[r²SCAN] BaRh2GeP in Fmm2: density of states within about 0.4 eV of the Fermi level = 0.433 states/eV per atom
[LDA] AgInSn₂ in P4/mmm: energy of formation = 0.01 eV/atom
[WC] AgGa₂AsTe₂ in I4̄m2: highest zone-centre vibration of the computed cell = 245.9 cm⁻¹
[HSE06] CuNiIn₃ in P3m1: density of states within about 0.2 eV of the Fermi level = 0.176 states/eV per atom
[GW (G0W0 from PBE)] RbScGeCl6 in P312, -0.75% biaxial strain in the (10-10) plane: calculated band gap = 5.79 eV
[HSE03] spinel cadmium indate in Fd3̄m: calculated smallest direct gap = 2.378 eV
[HSE06] orthorhombic SrCuO₂, pressure: 7.5 GPa: lowest optical phonon at the zone centre (negative if imaginary) = 75.27 cm⁻¹
[PET-MAD-S 1.6 (machine-learned potential)] Cu2ZnGeSeS2Te in Cm: volume = 21.4 Å³/atom
[rVV10] Ti₄SnGeAs₂Te₄ in I4̄2m, pressure: 1.5 GPa: lowest optical phonon at the zone centre (negative if imaginary) = 66.29 cm⁻¹
[r²SCAN] In₂Ga₂AsP₂Sb in P2, (100) in-plane biaxial strain of -1%: lattice constant a = 5.934 Å, lattice constant b = 5.872 Å, lattice constant c = 5.831 Å, density = 5.130 g/cm³, mean distance to the nearest neighbour = 2.484 Å, shortest distance from In to its first shell of neighbours = 2.564 Å
[HSE06] Cs₂SiP₂ in Ibam: volume = 33.6 Å³/atom; vs experiment: volume = 32.66 Å³/atom (diffraction)
[r²SCAN] Sr₂CuGa₃ in P6̄m2: volume = 24.9 Å³/atom
[r²SCAN] IrPt₄ in I4/m, +1% uniaxial deformation along [110]: lattice constant c = 3.902 Å, density = 21.40 g/cm³, mean distance to the nearest neighbour = 2.751 Å, shortest distance from Pt to its first shell of neighbours = 2.750 Å, longest distance from Pt to its first shell of neighbours = 2.827 Å, mean transverse strain = -0.368 %
[HISS] Zn₄SSe₂Te in Pmm2: calculated band gap = 2.48 eV
[GGA-PBEsol] Tl₂SbBi in I4̄2d: energy of formation = 0.20 eV/atom
[GGA-PBEsol] stannite-type CZTS: volume = 19.4 Å³/atom; vs experiment: Cu2ZnSnS4 (I-4): volume = 20.02 Å³/atom (293 K, diffraction)
[r²SCAN] Ag₂CdSiSe₂Te₂ in Fmm2: calculated band gap = 0.43 eV
[GGA-PBEsol] MgGeN₂O₈ in C2/m: lowest optical phonon at the zone centre (negative if imaginary) = -368.8 cm⁻¹, mean electronic relative permittivity = 4.073, long-wavelength refractive index (mean over directions) = 2.018
[HISS] Cu₂Al₂SeS₃ in C2: calculated smallest direct gap = 3.483 eV, hole mass (harmonic mean over directions) = 0.682 m_e, shear modulus (Hill average) = 36.53 GPa, Young's modulus (Hill average) = 95.16 GPa, Poisson's ratio (Hill average) = 0.302, longitudinal speed of sound in a polycrystal = 5.799 km/s
[GGA-PBEsol] CaSrSTe in R3m: energy of formation = -1.91 eV/atom
[r2SCAN+D3(BJ)] GeAlSbSe in P3m1: density = 4.527 g/cm³, mean distance to the nearest neighbour = 2.490 Å, lattice constant a = 3.935 Å, lattice constant c = 8.217 Å, mean distance from the Al site to its 4 nearest neighbours = 2.473 Å
[PET-OMAD-S (machine-learned potential)] ScNbGe in P4/nmm: volume = 18.5 Å³/atom
[HSE06] SrPdO₃ in Cmcm: calculated band gap = 2.12 eV
[r²SCAN] Au₂Ag₃ in Immm: lattice constant a = 2.896 Å, lattice constant b = 4.129 Å, lattice constant c = 14.51 Å, density = 13.73 g/cm³, mean distance to the nearest neighbour = 2.892 Å
[r²SCAN] wurtzite-stannite Cu2HgGeS4 in Pmn21: energy of formation = -0.40 eV/atom
[SevenNet-l3i5 (machine-learned potential)] NiCoGe₄ in Cmmm (remark: doubtful: it relaxed to a cell whose proportions differ from the given one's by over 8%): highest zone-centre vibration of the computed cell = 330.1 cm⁻¹
[MACE-MPA-0 (machine-learned potential)] Ca₃Mg₂Cu₂P₄ in P3̄m1: shear modulus (Hill average) = 45.07 GPa, Young's modulus (Hill average) = 110.8 GPa, elastic constant C11 = 143.2 GPa, elastic constant C12 = 47.24 GPa, elastic constant C13 = 36.36 GPa, elastic constant C33 = 98.82 GPa
[r²SCAN] Zr₄Si₂CN in P3̄m1, (0001) in-plane biaxial strain of -2.25%: density of states within about 0.2 eV of the Fermi level = 0.326 states/eV per atom, energy relative to the unstrained cell = 13.20 meV/atom, mean in-plane stress, positive in tension = -6.172 GPa
[HSE06] La2GaGe in Fm-3m (remark: doubtful: the cell is unstable against strain in DFT): elastic constant C11 = 41.68 GPa, elastic constant C12 = 65.33 GPa, elastic constant C44 = 13.89 GPa
[LAK] Nb₂TiCN₂ in I4/mmm: density of states within about 0.2 eV of the Fermi level = 0.329 states/eV per atom
[r²SCAN] scheelite lutetium niobate: volume = 11.9 Å³/atom
[HSE06] MgY2Cu in P4mm: density of states within about 0.2 eV of the Fermi level = 0.954 states/eV per atom, mean Fermi velocity = 3.858 10⁵ m/s